{"formula": "orthorhombic RbAuO2", "sg": "#63", "xc": "HSE", "net magnetization [μ_B/atom]": 0.00}
{"formula": "orthorhombic Li2VO2N", "sg": "#63", "xc": "r2SCAN+rVV10", "net magnetization [μ_B/atom]": 0.00}
{"formula": "tetragonal MgBeC", "sg": "#129", "xc": "r²SCAN", "theoretical density [g/cm3]": 2.77, "formation energy with respect to competing phases [meV per atom]": 185, "cohesive energy Ec [eV/atom]": 4.33}
{"formula": "monoclinic cadmium selenocyanate", "sg": "#14", "case": "gap: HSE06, wavelength: 589, thickness: 500", "xc": "r2SCAN with independent particles and HSE06's gap", "electronic contribution to the relative permittivity at the independent-particle level": 4.02}
{"formula": "trigonal PbBiAs", "sg": "#156", "xc": "r2SCAN+rVV10", "E_form [eV/atom]": -0.05}
{"formula": "HB4O5F3", "sg": "P1", "xc": "r²SCAN", "theoretical density [g/cm3]": 2.55, "cohesive energy Ec [eV/atom]": 5.89}
{"formula": "Hg3SiF6", "sg": "P2/m", "xc": "rev-vdW-DF2", "theoretical density [g/cm3]": 6.97, "formation energy with respect to competing phases [meV per atom]": -18}
{"formula": "LiBeSb", "sg": "F-43m", "xc": "HSE", "calculated Eg (direct) [eV]": 2.52}
{"formula": "trigonal BiAlCl6", "sg": "#163", "xc": "r2SCAN+rVV10", "mean atomic volume [A^3/atom]": 26.5, "experimental value": "BiAlCl6 (P21/c): volume = 29.79 Å³/atom (diffraction)"}
{"formula": "monoclinic Ge3Se2Br2", "sg": "#8", "xc": "HSE", "calculated Eg (direct) [eV]": 1.23}
{"formula": "monoclinic AuSbTe", "sg": "#12", "xc": "r2SCAN+D4", "theoretical density [g/cm3]": 9.51, "formation energy with respect to competing phases [meV per atom]": 26, "DOS at EF [per eV per atom]": 0.30}
{"formula": "LBGO stillwellite", "sg": "#144", "xc": "HSE", "calculated E_gap [eV]": 6.09}
{"formula": "tetragonal Li2Mg3As3", "sg": "#119", "xc": "anisotropic Eliashberg theory in PBEsol", "critical temperature within the anisotropic Migdal–Eliashberg formalism [K]": 0.7}
{"formula": "anti-CdI2-type ditantalum carbide", "xc": "r²SCAN", "mean atomic volume [A^3/atom]": 13.8, "experimental value": "volume = 13.77 Å³/atom (293 K, diffraction)"}
{"formula": "orthorhombic LiCuS", "sg": "#63", "xc": "HSE", "calculated Eg (direct) [eV]": 2.94}
{"formula": "cubic SmTh", "sg": "#227", "xc": "r²SCAN", "remark": "4f moments left out", "net magnetization [μ_B/atom]": 0.00}